| compound | space group | case | expt. | functional | result |
|---|---|---|---|---|---|
| NbMoO₆H | Pc | - | - | DFT-r2SCAN | electronic part of the relative permittivity at the r²SCAN level 4.91 |
| AlHS2 | Cc | - | - | DFT-r2SCAN | calculated energy band gap 3.95 eV |
| Rh-Hg-Cd compound RhHgCd | I4/mmm | - | - | DFT-r2SCAN | net magnetic moment μ 0.00 μB/atom |
| cinnabar-type HgO | - | - | HgO (Imm2): volume = 16.13 Å³/atom (diffraction) | rev-vdW-DF2 | mean atomic volume 17.0 Å^3/atom |
| BiBO₃ | R3̄c | - | - | DFT-HSE06 | calculated lowest direct bandgap 4.50 eV; calculated E_g (with SOC) 2.98 eV; ρ 6.83 g/cm³; formation energy with respect to competing phases 21 meV per atom |
| strontium calcium indium nitride (Sr₂Ca₃In₂N₃) | Cmmm | - | - | r²SCAN+rVV10 | formation energy -0.73 eV/atom |
| Sc-Ru-In compound ScRu₂In | Fm3̄m | - | - | PBEsol+Gutzwiller | DFT+Gutzwiller mass renormalization 1.05; γ per f.u. (Gutzwiller) 11.1 mJ/(mol K²); Gutzwiller rms local moment √⟨m_z²⟩ at the most magnetic site 1.39 Bohr magnetons |
| Pd₅SbAs | P4/mmm | - | - | DFT-r2SCAN | ρ 10.52 g/cm³; formation energy with respect to competing phases 12 meV per atom; crystal binding energy relative to isolated atoms 4.10 eV/atom; total DOS at the Fermi energy 0.65 per eV per atom |
| rubidium platinum telluride (Rb₂PtTe₂) | Immm | - | - | r²SCAN+rVV10 | lowest zone-center optical phonon frequency 42 cm^-1; highest Γ-point phonon frequency including LO–TO splitting 185 cm^-1 |
| thallium bismuth telluride (TlBiTe₂) | R3̄m | - | - | DFT-HSE06 | calculated energy band gap 0.67 eV |
| BiTaSe2 | P-6m2 | wavelength: 633, thickness: 10 | - | r²SCAN+rVV10 | metric chroma (C*) 13; integrated solar absorptance A_sol of an optically flat surface 46 %; luminous transmittance T_lum at a film thickness of 10 nm 47 %; width of the hyperbolic energy window 0.46 eV |
| ordered SnTe₀.₅Se₁.₅ | C2/m | - | - | r²SCAN+rVV10 with independent particles and r²SCAN+rVV10's gap | independent-particle electronic dielectric constant 12.58; variation of the optical absorption onset with polarisation 0.25 eV |
| Zn₂LiBO₄ | I4̄2m | - | - | r²SCAN, averaged at 300 K | average hole effective mass 2.33 m_e |
| La₄O₅Te | P3̄m1 | - | - | a calculation of effective masses (r²SCAN on HSE06's structure, without spin-orbit coupling) | average hole effective mass (r2SCAN) 0.83 m_e; electron effective mass for density of states calculations 1.33 m_e; effective electron mass m_n* in the direction of lowest mass 0.76 m_e; effective electron mass m_n* in the direction of largest mass 5.70 m_e; vertical energy gap from the conduction band edge to the next band up 0.99 eV; hole DOS mass 2.18 m_e |
| Nowotny–Juza ZnLiP | - | - | - | a fit to the RPA's screening (on r²SCAN's bands) | inverse screening length μ 1.24 Å⁻¹ |
| Hg-Pb compound Hg₂Pb | Cmmm | - | - | DFT-r2SCAN | net magnetic moment μ 0.00 μB/atom |